First-principles data

PbZnS2 (P3m1)
functional: HSE06@PBE
calculated smallest valence-to-conduction band gap at the same k-point: 2.204 eV

ordered Hf0.5Ti0.5I4 (P2), +1% [010] uniaxial strain, lateral dimensions fixed
functional: DFT (LDA)
calculated smallest valence-to-conduction band gap at the same k-point: 1.037 eV

Pb2SnSeTe2 (Cm), ε_biax = -2.25% in the (100) plane
functional: mBJ
calculated smallest valence-to-conduction band gap at the same k-point: 0.708 eV

ZrPCl (P-4m2), at a pressure of 0.5 GPa
functional: GW (G0W0 from PBE)
calculated smallest valence-to-conduction band gap at the same k-point: 1.367 eV

InTaO3 (R32)
functional: HSEsol
calculated smallest valence-to-conduction band gap at the same k-point: 0.245 eV

KO4Cl (I4_1/a)
functional: HSE06@PBE
calculated smallest valence-to-conduction band gap at the same k-point: 7.679 eV
observed: KO4Cl (Pnma): band gap 6.0 eV (approximate value)

CdZn3SSe3 (R3m)
functional: HSE06@PBE
calculated smallest valence-to-conduction band gap at the same k-point: 2.167 eV

ordered Mg0.75Zn0.25O (Pm-3m)
functional: HSE06@PBE
calculated smallest valence-to-conduction band gap at the same k-point: 5.164 eV

Ba2HfTiO6 (P4/mmm), at a pressure of 8 GPa
functional: DFT (PBE)
calculated smallest valence-to-conduction band gap at the same k-point: 2.549 eV

B-Ta2O5 (C2/c), ε_biax = -1.2% in the (001) plane
functional: HSE06@PBE
calculated smallest valence-to-conduction band gap at the same k-point: 5.315 eV
observed: unstrained Ta2O5 (Amm2): band gap 4.0 eV (powder, diffuse reflectance)

ordered Ta1.5Nb0.5O5 (Pm), ε_biax = +1.6% in the (001) plane
functional: DFT (LDA)
calculated smallest valence-to-conduction band gap at the same k-point: 2.736 eV

SnSi2Ge3 (Imm2), -3% [010] uniaxial strain
functional: HSE06@PBE
calculated smallest valence-to-conduction band gap at the same k-point: 1.072 eV

rhombohedral Al4C3 (R-3m), ε_biax = +1.5% in the (0001) plane
functional: DFT (PBE)
calculated smallest valence-to-conduction band gap at the same k-point: 1.969 eV

Cd2Pb3Se2Te3 (Cm)
functional: B3LYP
calculated smallest valence-to-conduction band gap at the same k-point: 2.126 eV

ZrGeO4 (Cmmm)
functional: GW (G0W0 from PBEsol)
calculated smallest valence-to-conduction band gap at the same k-point: 3.026 eV

wurtzite CdSe (P6_3mc)
functional: PW91
calculated smallest valence-to-conduction band gap at the same k-point: 0.494 eV
observed: band gap 1.7 eV (hexagonal)